LiInO2 in P3m1, No. 156, in the unit cell of LiGaO2; WC; calculated lowest direct band-gap energy E_dir: 0.391 eV
TaNb2AsO10 in Pm, -1% uniaxial strain along [010]; DFT-HSE06; calculated lowest direct band-gap energy E_dir: 2.247 eV
SnO2 in P6_222, No. 180; TPSS; calculated lowest direct band-gap energy E_dir: 2.142 eV [measured: SnO2 (tetragonal, P42/mnm): band gap = 3.6 eV]
ordered Mg0.2Zn0.8O in P3m1, No. 156; DFT-PBE; calculated lowest direct band-gap energy E_dir: 0.981 eV [measured: Mg0.2Zn0.8O (alloy, Fm-3m): smallest direct gap = 4.73 eV (film, abstract says band gap)]
alpha-NaS in P-62m, No. 189, -1% uniaxial deformation along [1-100]; HSE06@PBE; calculated lowest direct band-gap energy E_dir: 2.724 eV
In6Se5S, sheet; PBE0@PBE; calculated lowest direct band-gap energy E_dir: 2.993 eV
rocksalt PbSe in Fm-3m, No. 225, at 2 GPa; DFT (LDA); calculated lowest direct band-gap energy E_dir: 0.159 eV [measured: PbSe (rocksalt, Fm-3m) at ambient pressure: smallest direct gap = 0.29 eV (300 K, direct)]
sulvanite-type Cu3TaS4; PBEsol0; calculated lowest direct band-gap energy E_dir: 3.993 eV
ordered Hf0.5Zr0.5I4 in P2, No. 3; DFT-HSE06; calculated lowest direct band-gap energy E_dir: 2.699 eV
Sr3HfTi2O9 in P4/mmm, No. 123, +0.8% isotropic strain within the (110) plane; DFT-HSE06; calculated lowest direct band-gap energy E_dir: 3.574 eV
vacancy-ordered double perovskite Rb2TeCl6, -3.6% isotropic strain within the (001) plane; PBE0@PBE; calculated lowest direct band-gap energy E_dir: 4.293 eV
ordered Sn0.5Si0.5C in P-4m2, No. 115, +1.5% isotropic strain within the (110) plane; HSE06@PBE; calculated lowest direct band-gap energy E_dir: 2.709 eV
M'-type YTaO4; DFT (LDA); calculated lowest direct band-gap energy E_dir: 4.349 eV [measured: YTaO4 (C2/c): band gap = 5.0 eV (transmittance)]
SrAgOF in P4/nmm, No. 129; PBE0@PBE; calculated lowest direct band-gap energy E_dir: 2.258 eV
GaB2N2P in P3m1, at 8 GPa; DFT (LDA); calculated lowest direct band-gap energy E_dir: 1.064 eV
Li2PNbS6 in R3, No. 146, +1% uniaxial deformation along [1-100]; PBE0@PBE; calculated lowest direct band-gap energy E_dir: 2.352 eV
GeHfO4 in Cmmm, No. 65; GW (G0W0 from PBE); calculated lowest direct band-gap energy E_dir: 3.062 eV
Pb2Nb2O7 in Fd-3m; DFT-PBE; calculated lowest direct band-gap energy E_dir: 1.124 eV
ScTlAs2 in P3m1, No. 156, at 4 GPa; DFT-r2SCAN; calculated lowest direct band-gap energy E_dir: 0.698 eV
ordered GaSe0.5S0.5, atomically thin sheet, +3% in-plane biaxial strain; HSE06@PBE; calculated lowest direct band-gap energy E_dir: 2.595 eV
Cs2FI in R-3m, No. 166, at 1.5 GPa; PBE0@PBE; calculated lowest direct band-gap energy E_dir: 5.424 eV
MgSnSiO5 in Amm2, No. 38, +2.4% uniaxial deformation along [001]; DFT-PBE; calculated lowest direct band-gap energy E_dir: 2.386 eV
LuTaO4 in P-4m2, No. 115; HSE06+D3(BJ)-ATM; calculated lowest direct band-gap energy E_dir: 4.340 eV
Ba2LaNbO6 in C2/m, No. 12, -3.6% (001) biaxial strain, out-of-plane dimension fixed; HSE06@PBE; calculated lowest direct band-gap energy E_dir: 5.102 eV